## Cs2Rb2NiPdSe4 (Pmm2)
BLYP results
computed min. direct gap: 0.640 eV

## Pb2ScNbO6 (lead scandium niobium oxide) (C2/m)
vdW-DF-cx results
computed min. direct gap: 2.368 eV
experimental value: Pb2ScNbO6 (alloy, Pm-3m): band gap 3.2 eV (optical absorption edge)

## C9H14I6N2O4 (P2_1)
Hartree-Fock results
computed min. direct gap: 9.482 eV

## Cu2GeSe3 (Cmc2_1), ε_biax = -1% in the (010) plane
N12-SX results
computed min. direct gap: 0.936 eV
experimental value: unstrained Cu2GeSe3 (Imm2): band gap 0.78 eV (direct)

## Na2ScInCl6 (sodium scandium indium chloride) (R3), ε_[1-100] = +0.75%, uniaxial
HSEsol results
computed min. direct gap: 3.656 eV

## In4AlP2Sb3 (C2), +5.4% shear strain between [001] and [010]
B3LYP results
computed min. direct gap: 1.082 eV

## Ba2GaNbO6 (barium gallium niobium oxide) (P4/mmm), ε_[100] = -1.6%, uniaxial
DD-RSH-CAM results
computed min. direct gap: 3.498 eV

## scheelite CaWO4, sheared by +2.25% between the [110] and [001] axes
SCAN results
computed min. direct gap: 4.539 eV

## Pb2SnS3 (lead tin sulfide) (Pmmn)
DFT (LDA) results
computed min. direct gap: 0.641 eV

## CdZn3Se3Te (Imm2)
GW (G0W0@r2SCAN) results
computed min. direct gap: 1.637 eV

## 2H-SnS2 (P-3m1)
DFT (r2SCAN) results
computed min. direct gap: 2.247 eV
experimental value: smallest direct gap 2.88 eV (optical measurement)

## herzenbergite (SnS), ε_biax = -0.8% in the (001) plane
LC-ωPBE results
computed min. direct gap: 5.907 eV
experimental value: unstrained SnS (orthorhombic puckered-layer (Pmcn), Pnma): smallest direct gap 1.28 eV (300 K, polarized reflection/transmission)

## C3H12BN (R3m), P = 3 GPa
HSE06+D3 results
computed min. direct gap: 8.250 eV
harmonic mean of the directional hole effective masses: 2.441 m0

## CdZnSSe (P63mc), +2% biaxial strain in the (10-10) plane, other dimensions held
r2SCAN0 results
computed min. direct gap: 2.948 eV
experimental value: Cd0.5Zn0.5S0.5Se0.5 (wurtzite, P63mc): band gap 2.43 eV (film, 300 K, optical transmission)

## ZnCd2Sn3O6 (zinc cadmium tin oxide) (P4mm), P = 4 GPa
PBE0 results
computed min. direct gap: 2.156 eV

## ordered KI1.5Br0.5 (C2/m)
DD-RSH-CAM results
computed min. direct gap: 4.295 eV

## LuF3 (lutetium fluoride) (P6_3/m), lattice fixed to that of NpF3
HSEsol results
computed min. direct gap: 9.019 eV

## Na2H11PO8 (Pmn2_1), ε_[100] = +3%, uniaxial
DFT (LDA) results
computed min. direct gap: 5.332 eV

## Br3F (Cmc2_1)
GLLB-SC results
computed min. direct gap: 3.256 eV

## Ba6HfZr3O14 (Amm2)
hybrid DFT (HSE06) results
computed min. direct gap: 4.763 eV

## K4AuCuAsP (Cm), at 1 GPa
hybrid DFT (HSE06) results
computed min. direct gap: 1.818 eV
harmonic mean of the directional hole effective masses: 1.618 m0

## Nb2S9 (niobium sulfide) (C2/c)
HSE06+D3 results
computed min. direct gap: 2.193 eV

## CHF3 (P6_3), P = 8 GPa
B3PW91 results
computed min. direct gap: 12.95 eV

## C22H32S4 (P-1)
SCAN+rVV10 results
computed min. direct gap: 2.035 eV